Calculated properties

compound; symmetry; theory; cell volume per atom [Å³/atom]; experiment
SrS2; C2/c; DFT (r2SCAN); 26; -
Heusler Cu2ZrAl; Fm-3m; DFT (PBE); 15; -
alpha-Li2O; -; PBE0; 8; volume = 8.26 Å³/atom (diffraction)
Li2TeO4; C2/m; DFT (r2SCAN); 11; Li2TeO4 (P4122): volume = 10.82 Å³/atom (diffraction)
POBr9; P21/m; r2SCAN+D4; 33; -
BaNiSb3; Pm-3m; r2SCAN+rVV10; 27; -
KBi(CO3)2; C2/c; DFT (r2SCAN); 14; -
CaCu4Al8; I4/mmm; r2SCAN+rVV10; 15; -
smirnite (Bi2O2(TeO3)); -; r2SCAN+rVV10; 16; volume = 16.48 Å³/atom (diffraction)
LiBiF6; R-3; DFT (r2SCAN); 13; volume = 13.55 Å³/atom (diffraction)
K2PdAs; Cmcm; r2SCAN+rVV10; 27; -
KGeBr3; Pna21; r2SCAN+rVV10; 32; -
In2Sn3Te4; P-3m1; DFT (r2SCAN); 32; -
NaAlSe2; I-42d; DFT (r2SCAN); 26; NaAlSe2 (C2/c): volume = 24.88 Å³/atom (diffraction)
β-GaSe; P63/mmc; vdW-DF3-opt2; 25; volume = 24.13 Å³/atom (diffraction)
KGa2I3Br4; P-1; r2SCAN+rVV10; 36; -